rock salt barium monoselenide
functional: PBE0@PBE
calculated lowest direct bandgap: 3.772 eV
measured: smallest direct gap = 3.66 eV (NaCl structure, 2 K, at X)

monoclinic HfO2 [P21/c]
functional: SCAN
remark: doubtful: it includes the strain energy of another functional's geometry
ΔEf: -3.93 eV/atom
measured: formation enthalpy = -1144.7 kJ/mol (monoclinic, 298 K)

W2SSe3, sheet
functional: HSE06@PBE
calculated energy gap: 2.08 eV

GeZrO4 [Cmmm]
functional: DFT-PBEsol
remark: without LO-TO splitting
highest optical phonon frequency at Γ: 783 cm^-1
measured: GeZrO4 (I41/a): highest zone-centre phonon = 802 cm⁻¹ (powder, Raman spectroscopy)

ThNi2H2 [P6/mmm]
functional: DFT-r2SCAN
remark: without LO-TO splitting
highest optical phonon frequency at Γ: 1028 cm^-1

VO2(B) [C2/m], on the lattice of TiO2
functional: DFT-PBEsol
nearest-neighbor distance averaged over all atoms: 1.830 angstrom
mean radius of the first coordination shell around the vanadium site: 1.937 angstrom

tetranickel nitride [P-43m, No. 215], (001)-plane biaxial strain: +1%
functional: DFT-PBE
near-Fermi-level density of states (DOS, window half-width ≈ 0.2 eV): 0.928 states/eV per atom
strain energy Es: 0.104 meV atom⁻¹
mean in-plane normal stress in the tension-positive convention: 0.148 GPa

scandium bismuth iron oxide (ScBi2FeO6) [R3, No. 146]
functional: LAK
remark: not the ground state; doubtful
reciprocal of the direction-averaged inverse hole effective mass: 1.484 m₀

Hg5S4Se [I-4m2, No. 119]
functional: Stillinger-Weber (force field)
B0: 65 GPa

cadmium zinc telluride (CdZnTe2) [P-4m2, No. 115]
functional: PBEsol+D3(BJ)
reciprocal of the direction-averaged inverse hole effective mass: 0.186 m₀

V2Ti2CN [Pm, No. 6]
functional: DFT-PBE
volume: 11.7 Å^3/atom

rubidium potassium gold sulfide (RbKAu6S4) [Cm, No. 8], under uniaxial strain of -0.75% in the [001] direction
functional: DFT-PBE
reciprocal of the direction-averaged inverse hole effective mass: 1.505 m₀
strain energy Es: 0.037 meV atom⁻¹
uniaxial tensile stress (negative in compression): -0.051 GPa

bismuth titanium aluminum oxide (Bi2TiAlO6) [P4/mmm, No. 123]
functional: SevenNet-l3i5 (machine-learned potential)
volume: 11.6 Å^3/atom

TiWSi4 [F222]
functional: PET-MAD-S 1.6 (machine-learned potential)
B0: 172 GPa

strontium tin zirconium oxide (Sr2SnZrO6) [P4/mmm, No. 123]
functional: HSEsol
calculated lowest direct bandgap: 5.468 eV

Ga3P2As [P3m1, No. 156], using the In3P2As cell parameters
functional: DFT-PBEsol
nearest-neighbor distance averaged over all atoms: 2.547 angstrom
mean distance d_avg of the 4 nearest atoms from the Ga site: 2.576 angstrom

Zr3GeO8 [P4/mmm, No. 123]
functional: DFT-r2SCAN
calculated lowest direct bandgap: 0.621 eV

Al3P2Sb [P3m1, No. 156]
functional: DFT-HSE06
calculated energy gap: 0.87 eV

calcium magnesium germanide (CaMgGe) [F-43m, No. 216]
functional: SevenNet-0 (machine-learned potential)
lowest optical phonon frequency at Γ (imaginary shown as negative): 180.5 cm^-1

ScCdInO4 [R3m], +1.6% biaxial strain in the (0001) plane
functional: AM05
volume: 14.1 Å^3/atom

Sn3PbS2Se2, 2D sheet
functional: DFT-PBEsol
calculated lowest direct bandgap: 1.110 eV

gallium aluminum phosphide (Ga3Al2P5) [Imm2, No. 44]
functional: DFT-PBEsol
volume: 20.3 Å^3/atom

indium aluminum oxide (InAlO3) [R3m, No. 160]
functional: vdW-DF2
remark: without LO-TO splitting
highest optical phonon frequency at Γ: 602 cm^-1

InB2As3 [Fmm2, No. 42]
functional: DFT (LDA)
near-Fermi-level density of states (DOS, window half-width ≈ 0.2 eV): 0.080 states/eV per atom

In3Al3Sb3PAs2 [Cm], at 2 GPa
functional: DFT-PBE
volume: 28.1 Å^3/atom

matlockite-type BaFBr [P4/nmm]
functional: optB88-vdW
remark: without LO-TO splitting
highest optical phonon frequency at Γ: 263 cm^-1

Hg3STe2 [P3m1, No. 156], using the Cd3STe2 cell parameters
functional: DFT-PBEsol
near-Fermi-level density of states (DOS, window half-width ≈ 0.2 eV): 0.062 states/eV per atom

Sn3C2Ge [P3m1], at 12 GPa
functional: DFT-PBEsol
volume: 17.2 Å^3/atom

intermetallic NiCu [Pm-3m, No. 221]
functional: DFT-PBE
volume: 11.4 Å^3/atom

SnCdS2 [P4mm]
functional: DFT (LDA)
mean carrier speed at the Fermi energy: 3.770 10⁵ m/s

NbSiC2 [P63mc]
functional: SevenNet-0 (machine-learned potential)
B0: 194 GPa

Ti4Cu5Ni [P4/mmm]
functional: EAM (force field)
volume: 14.1 Å^3/atom